Computed values

Compound	Symmetry	Case	experiment	Functional	Remark	Result
orthorhombic CuAgCo	Imm2, no. 44	at 6 GPa	-	DFT-PBEsol	-	net spin moment 0.52 μB/atom
tetragonal Al₂YLuO₆	P4/mmm, no. 123	at 1.5 GPa	-	LAK	-	computed E_g (direct) 4.289 eV
HfSnS2Se2	P3m1	at 4 GPa	-	PBE+D3(BJ)	-	ΔV/V_0 -8.552 %
hexagonal Zr₂GeO₃	P6̄m2, no. 187	-	-	DFT-PBEsol	-	atomic volume 13.2 Å^3/atom
trigonal Ta₂ZrN₃	P3̄m1, no. 164	-	-	PET-OMat-S (machine-learned potential)	-	ΔE_f -1.22 eV/atom
orthorhombic SiO₂	Ima2, no. 46	-	SiO2 (P42/mnm): optical gap 8.75 eV (single crystal, 290 K, optical absorption threshold)	PBE+D3	doubtful: it relaxed to a cell whose proportions differ from the given one's by over 8%	computed E_g (direct) 6.415 eV
rhombohedral ZrCo₂CaO₆	R32, no. 155	-	-	DFT-r2SCAN	doubtful: it includes the strain energy of another functional's geometry	ΔE_f -2.34 eV/atom
monoclinic Cu₂RuNiCo₄	P2/m, no. 10	-	-	DFT (LDA)	-	density of states within about 0.2 eV of the Fermi energy 1.439 states/eV per atom; near-E_F spin polarization -34.71 %; maximum site-projected spin moment 1.387 μ_B
PbAs2S4	Pnma	at 1.5 GPa	-	DFT-PBE	-	computed E_g (direct) 0.888 eV
zinc-blende GaSb	F4̄3m, no. 216	-	shear modulus 34.2 GPa (isotropic average of measured elastic constants), Young's modulus 76 GPa (cubic, 298 K), C11 88.5 GPa (cubic, 298 K), C12 40.4 GPa (cubic, 298 K), C44 43.2 GPa (zinc blende, 300 K), Poisson's ratio 0.248 (isotropic average of measured elastic constants)	DFT-PBE	-	arithmetic mean of the Voigt and Reuss shear moduli 29.14 GPa; E_Hill 71.63 GPa; C11 71.46 GPa; C12 30.37 GPa; C44 36.83 GPa; ν (Hill average) 0.229
hexagonal LiAu	P6₃/mmc, no. 194	-	-	DFT-PBEsol	without LO-TO splitting	highest Γ-point phonon frequency 351 cm^-1
orthorhombic MoWGeSi₃	Amm2, no. 38	-	-	DFT-PBE	-	ΔE_f -0.31 eV/atom